{"formula": "post-perovskite gallium(III) oxide", "xc": "WC", "remark": "doubtful: it includes the strain energy of another functional's geometry", "ΔE (vs. R-3c phase) [meV per atom]": 230.9}
{"formula": "Lu2Mn6Rh3C6", "sg": "P6/mmm", "xc": "DFT (PBE)", "length of lattice vector a [Å]": 5.274, "cell parameter along the c axis [Å]": 8.283}
{"formula": "Ti3Pd3GeSi2", "sg": "P-62m", "case": "-2.4% biaxial strain in the (0001) plane", "xc": "DFT (r2SCAN)", "DOS within ~0.2 eV of EF [states/eV per atom]": 0.514, "energy relative to the unstrained structure [meV per atom]": 15.34, "mean in-plane stress (negative in compression) [GPa]": -6.918}
{"formula": "SnGeSiO6", "sg": "P2, no. 3", "xc": "CHGNet 0.3.0 (machine-learned potential)", "wavenumber of the lowest-lying optical phonon at the Brillouin zone centre (negative if imaginary) [cm-1]": -78.87}
{"formula": "gallium lutetium oxide GaLuO3", "sg": "R-3, no. 148", "xc": "DFT (PBE)", "density [g/cc]": 8.248, "avg. NN distance rNN [Å]": 2.022, "length of lattice vector a [Å]": 5.343, "cell parameter along the c axis [Å]": 14.30, "average distance from the Lu site to its 6 nearest neighbors [Å]": 2.227, "measured": "GaLuO3 (phase not stated): density = 8.8 g/cm³"}
{"formula": "rubidium niobium chloride RbNbCl6", "case": "isolated sheet", "xc": "DFT (PBEsol)", "calculated band gap [eV]": 2.2}
{"formula": "zirconium ruthenium silicide ZrRuSi2", "sg": "Pmn2_1, no. 31", "xc": "DFT (PBE)", "remark": "doubtful: it includes the strain energy of another functional's geometry", "formation energy per atom [eV/atom]": -0.7}
{"formula": "scandium gallium aluminum nitride ScGaAl2N4", "sg": "P3m1, no. 156", "xc": "PBE0", "calculated minimum direct band gap [eV]": 5.126}
{"formula": "SiGe", "sg": "P6_3/mmc, no. 194", "xc": "DFT (LDA)", "formation energy per atom [eV/atom]": 0.3}
{"formula": "intermetallic IrRh2Sn", "sg": "I4/mmm, no. 139", "case": "+3.6% axial strain in the [001] direction", "xc": "MACE-MPA-0 (machine-learned potential)", "mean atomic volume [Å3/atom]": 15}
{"formula": "antiperovskite Ca3SnO", "case": "+0.75% axial strain in the [001] direction", "xc": "CHGNet 0.3.0+D3(BJ) (machine-learned potential)", "energy relative to the unstrained structure [meV per atom]": 0.181, "longitudinal stress in uniaxial tension (+) or compression (−) [GPa]": 0.315}
{"formula": "gamma-InSe", "sg": "R3m", "case": "at 1.5 GPa", "xc": "PET-OMAD-S+D3(BJ) (machine-learned potential)", "remark": "without LO-TO splitting", "ω_max(Γ) [cm-1]": 235, "measured": "InSe (gamma (layered), R3m) at ambient pressure: highest zone-centre phonon = 227 cm⁻¹ (Raman)"}
{"formula": "magnesium calcium chloride MgCaCl4", "case": "isolated sheet", "xc": "DFT (PBE)", "E_vac − E_VBM [eV]": 8.2}
{"formula": "Ru2N", "sg": "R-3m", "case": "+3.6% shear strain between [0001] and [1-100]", "xc": "PW91", "calculated band gap [eV]": 0.0}
{"formula": "Ta5Al2C3", "sg": "R-3m", "xc": "DFT (PBEsol)", "DOS within ~0.2 eV of EF [states/eV per atom]": 0.199}
{"formula": "InB2As3", "sg": "P-6m2, no. 187", "xc": "optB88-vdW", "DOS within ~0.4 eV of EF [states/eV per atom]": 0.324}
{"formula": "HgZn4S4Se", "sg": "R3m, no. 160", "xc": "MACE-MPA-0 (machine-learned potential)", "mean atomic volume [Å3/atom]": 22}
{"formula": "half-Heusler NiMnSb", "case": "+1.2% axial strain in the [001] direction", "xc": "CHGNet 0.3.0 (machine-learned potential)", "energy relative to the unstrained structure [meV per atom]": 0.570, "longitudinal stress in uniaxial tension (+) or compression (−) [GPa]": 0.884}
{"formula": "gallium aluminum antimonide GaAlSb2", "sg": "P-4m2, no. 115", "case": "-1% isotropic strain within the (001) plane", "xc": "RPBE", "mean atomic volume [Å3/atom]": 31}
{"formula": "magnesium zinc oxide MgZnO2", "sg": "R-3m, no. 166", "case": "[1-100] axis strained by -2.4%, remaining dimensions unchanged", "xc": "DFT (PBE)", "calculated minimum direct band gap [eV]": 3.090, "measured": "MgZnO2 (alloy, P63mc): band gap = 4.5 eV (film)"}
{"formula": "tungsten mononitride", "sg": "P6_3mc, no. 186", "xc": "DFT (PBEsol)", "mean atomic volume [Å3/atom]": 12, "measured": "WN (P-6m2): volume = 10.23 Å³/atom (diffraction)"}
{"formula": "Ba2ZrSnO6", "sg": "P4/mmm", "case": "+3% uniaxial strain along [001]", "xc": "DFT (r2SCAN)", "remark": "doubtful", "hole effective mass (harmonic mean over directions) [m0]": 1.432}
{"formula": "zirconium titanate", "sg": "P2/c, no. 13", "case": "+1% isotropic strain within the (010) plane", "xc": "DFT (r2SCAN)", "mean atomic volume [Å3/atom]": 13}
{"formula": "cobalt rhodite", "sg": "Fd-3m, no. 227", "xc": "PBE+U", "net magnetic moment μ [μB/atom]": 0.0}